YInGa₂O₆ (yttrium indium gallium oxide) in P3̄m1 / PBE / electron effective mass 0.30 m0
HfSi₃C₄ in P3m1, pressurized to 10 GPa / r2SCAN / unit-cell parameter a 3.128 angstrom / length of lattice vector c 21.00 angstrom / mass density 5.802 g/cm^3 / mean nearest-neighbour distance 1.904 angstrom / distance from carbon to the closest atom in its first coordination shell 1.844 angstrom / maximum distance from C to its first-shell neighbors 2.140 angstrom
gamma-GaSe in R3m, +1% biaxial strain in the (0001) plane / PET-MAD-S 1.6+D3(BJ) (machine-learned potential) / lowest ω_opt(Γ) (< 0 if imaginary) 57.02 1/cm
zinc-blende ZnS in F4̄3m, ε_biax = +2% in the (111) plane, all other strains zero / Stillinger-Weber (force field) (remark: without LO-TO splitting) / ω_max(Γ) 457 1/cm; vs lab value: unstrained ZnS (F-43m): highest zone-centre phonon = 277 cm⁻¹ (Raman scattering at room temperature)
MgCuPBr in P4/mmm / PBEsol+SOC / D(E) averaged from about 0.2 eV below to about 0.2 eV above E_F 0.615 states/eV per atom / ⟨v_F⟩ 4.148 10⁵ m/s
ordered Ga₁.₅In₀.₅O₃ in Cm, pressurized to 2.5 GPa / SevenNet-l3i5 (machine-learned potential) / cell volume per atom 11.7 Å^3/atom
ordered LiFeP₀.₅As₀.₅ in P4mm, ferromagnetic (100) planes stacked antiferromagnetically / PBE / cell volume per atom 14.0 Å^3/atom
LiCaGaAs2 in P3m1 / PBE / bulk modulus K 44 GPa
LiBaGaF₆ (lithium barium gallium fluoride) in P3̄1c / SevenNet-0+D3(BJ) (machine-learned potential) / enthalpy of formation -3.19 eV/atom
Au-Co-Sn compound AuCoSn₈ in C222 / optB88-vdW / cell volume per atom 24.6 Å^3/atom
ordered Sn₀.₅Ge₀.₅Bi₂Te₄, two-dimensional crystal / PBEsol (remark: doubtful) / EA 4.89 eV
InSbSe₂Te in R3m / PBE+D3(BJ) / cell volume per atom 27.5 Å^3/atom
MgCd₂SnO₄ (magnesium cadmium tin oxide) in Amm2, uniaxial [010] strain of -2% / r2SCAN+D3(BJ) / hole conductivity effective mass (directional harmonic mean) 0.637 m0 / total energy per atom referenced to zero strain 1.449 meV per atom / σ (uniaxial, tension positive) -1.453 GPa
IrWO5 in Amm2 / CHGNet 0.3.0 (machine-learned potential) / cell volume per atom 13.7 Å^3/atom
Sc₃PbC (scandium lead carbide) in Pm3̄m / PBEsol / cell volume per atom 18.3 Å^3/atom
Y3Ni13B2 in P6/mmm, at 1.5 GPa / LDA / computed bandgap 0.00 eV
Sn₃Si₂GeS₁₂ in P2, pressurized to 2.5 GPa / r2SCAN / electron effective mass 0.81 m0
KLi₄NbO₅ (potassium lithium niobium oxide) in P1̄, under biaxial strain of +1.5% in the (001) plane / PBEsol (remark: doubtful) / hole conductivity effective mass (directional harmonic mean) 2.540 m0
PbHgS₂ (lead mercury sulfide) in R3̄m / PBEsol / enthalpy of formation -0.30 eV/atom
InVSe₄ (indium vanadium selenide) in P2₁/c, ferromagnetic (001) planes stacked antiferromagnetically / r2SCAN (remark: doubtful: it includes the strain energy of another functional's geometry) / energy relative to the ferromagnetically initialized configuration 187.0 meV per V atom
Pb₂CdSe₃ (lead cadmium selenide) in Immm / PBE / computed bandgap 0.28 eV
GaAs in F-43m, on the lattice of GaP / PBEsol / hole conductivity effective mass (directional harmonic mean) 0.125 m0; vs lab value: unstrained GaAs (F-43m): hole mass = 0.45 m_e (300 K)
InCu₇O₄ (indium copper oxide) in C2/m, under biaxial strain of +2.4% in the (001) plane / MACE-MPA-0 (machine-learned potential) / total energy per atom referenced to zero strain 2.204 meV per atom / average in-plane normal stress (+ tensile, − compressive) 1.013 GPa
GaN (gallium nitride) in R3̄m / PBE / computed bandgap 0.87 eV; vs lab value: GaN (P63mc): band gap = 3.42 eV (direct)